DFT results

trigonal K$_{6}$OS$_{2}$ in P$\bar{3}$m1 / AM05 / volume: 27.0 Å³/atom
monoclinic Sc$_{2}$C$_{3}$N$_{6}$ in C2/m / DFT (PBEsol) / volume: 10.7 Å³/atom
C15 ZrV2 in Fd-3m / hybrid DFT (HSE06) / volume: 16.1 Å³/atom; vs measured: volume = 17.01 Å³/atom (diffraction)
hexagonal Ru$_{2}$BC in P$\bar{6}$m2, (3,3) superlattice / DFT (r2SCAN) / volume: 10.0 Å³/atom
rhombohedral TiZrMg$_{2}$O$_{6}$ in R3, (1,1) superlattice / SevenNet-l3i5 (machine-learned potential) / volume: 11.2 Å³/atom
tetragonal RhCoBaAs$_{2}$ in I$\bar{4}$m2 / DFT (PBEsol) / volume: 19.9 Å³/atom
tetragonal Ag$_{2}$PdCdY$_{4}$ in P4/nmm, (2,2) superlattice / DFT (PBEsol) / volume: 22.9 Å³/atom
tetragonal ordered Cr$_{4}$In$_{0.5}$Ga$_{0.5}$ in P4/n, (2,2) superlattice / DFT (PBEsol) / volume: 12.2 Å³/atom
Zr8Rh2FeNi in P4212, 2 + 2 superlattice / DFT (PBEsol) / volume: 18.5 Å³/atom
orthorhombic RhNiTa$_{2}$ in Pmm2, (3,3) superlattice / r2SCAN+rVV10 / volume: 14.8 Å³/atom
monoclinic Ga$_{4}$Se$_{3}$STe$_{2}$ in Cm / hybrid DFT (HSE06) / volume: 28.5 Å³/atom
Mg4Ru2CuAg in P4/mmm, 2 + 2 superlattice / hybrid DFT (HSE06) / volume: 15.5 Å³/atom